Ta$_3$VPt$_4$ in Fmm2 by MS0 => magnetic moment per atom 0.12 μB/atom
CrI3 in R-3, sheet, 2 layers by DFT-LDA => theoretical band-gap energy 0.94 eV; vs expt.: CrI3 (R-3): optical gap 1.51 eV (film, 2 layers, 10 K, transmission absorption spectroscopy)
Zn$_2$AlGa$_3$Se$_8$ in R-3m by DFT (PBEsol) => formation energy per atom -0.57 eV per atom
Sr2Au4Al3Ge in P-4m2, As substituting for Ge, 1 in 4 by AM05 (remark: doubtful: it includes the strain energy of another functional's geometry) => substitution energy 0.02 eV
Y$_5$IrZn$_4$ in P4/mmm, neutral iridium on the zinc site (14-fold site), relative to the pure elements, supercell of 40 atoms by PET-OMAD-S (machine-learned potential) => E$_{form}$ -0.99 eV
SrNi2Si2N in I4/mmm, (100) surface, 5.7 Å film by DFT (PBEsol) => work function Φ 3.74 eV
Sc$_4$Ru$_7$Ge$_6$ in Im-3m, silicon-on-germanium substitution, 1 out of 12 by HSE06 hybrid DFT => density of electronic states g(E) within roughly 0.4 eV on either side of the Fermi level 0.540 states/eV per atom
Cu2CdGeSSe3(010) surface in Cm, 4.0 Å film by BEEF-vdW => E$_{vac}$ − E$_{VBM}$ 5.79 eV
W$_2$Co$_3$Ni$_3$ in R32 by DFT (PBEsol) => minimum optical phonon frequency ω$_{min}$ at the Γ point (imaginary modes negative) 83.08 cm^-1
MgLaPd$_2$Zn in I-4m2, neutral magnesium monovacancy, 25-atom supercell by rev-vdW-DF2 => density of electronic states g(E) within roughly 0.4 eV on either side of the Fermi level 0.486 states/eV per atom
SrAgCu$_2$Sb$_2$ in P-3m1, (10-10) slab, 3.8 Å thick film by SOGGA (remark: doubtful) => work function Φ 4.11 eV
Ba$_8$Mg$_4$AsO$_{11}$ in C2 by DFT (PBEsol) (remark: doubtful) => maximum spin magnetic moment on a single atom 0.195 μB
monoclinic Pb3SSeTe in P2_1/m by HSE06 hybrid DFT => theoretical band-gap energy 1.42 eV
NbSi2C3 in Imm2, (100) surface, 9.4 Å film by HSE06 hybrid DFT => work function Φ 4.12 eV
Mg2AuAg in Fm-3m, Cd substituting for Mg, 1 in 16 by r²SCAN+SOC => density of electronic states g(E) within roughly 0.4 eV on either side of the Fermi level 0.265 states/eV per atom
Cd3ZnS3Se in Cm by r²SCAN+D3(BJ) => harmonic mean of the directional hole effective masses 0.405 mₑ